First-principles data

(001) Li₅Bi₄S₉ surface (I4/mmm) by r2SCAN+rVV10 => E_vac − E_F 5.22 eV
(116) Mn₅Ga₂Si surface (I4/mmm) by DFT (r2SCAN) => E_vac − E_F 4.43 eV
LaPd5 (P6/mmm), (30-31) surface by DFT (r2SCAN) => E_vac − E_F 4.08 eV
Tm3Rh4Ge13 (Pm-3n), (110) surface by DFT (r2SCAN) => E_vac − E_F 4.17 eV
Ca3Au (Pnma), (031) surface by DFT (r2SCAN) => E_vac − E_F 2.95 eV
(111) CaPd₂Ga₂ surface (P4/nmm) by DFT (r2SCAN) => E_vac − E_F 3.91 eV
FePd3Tl (Cmmm), (010) surface by DFT (r2SCAN) => E_vac − E_F 4.20 eV
(100) ZnO surface (Immm) by DFT (r2SCAN) => E_vac − E_F 4.73 eV [expt.: ZnO (P63mc): work function = 4.4 eV ((100) face, 100 K, photoemission)]
(13-1) Ti₄N₅ surface (P-1) by DFT (r2SCAN) => E_vac − E_F 3.76 eV
(011) Ca₂NiSi₃ surface (Fddd), no spin by DFT (r2SCAN) => E_vac − E_F 3.76 eV
(110) TaNbW₂ surface (Fm-3m) by DFT (r2SCAN) => E_vac − E_F 4.76 eV
(100) W₂Co surface (P4₂/mnm) by DFT (r2SCAN) => E_vac − E_F 4.73 eV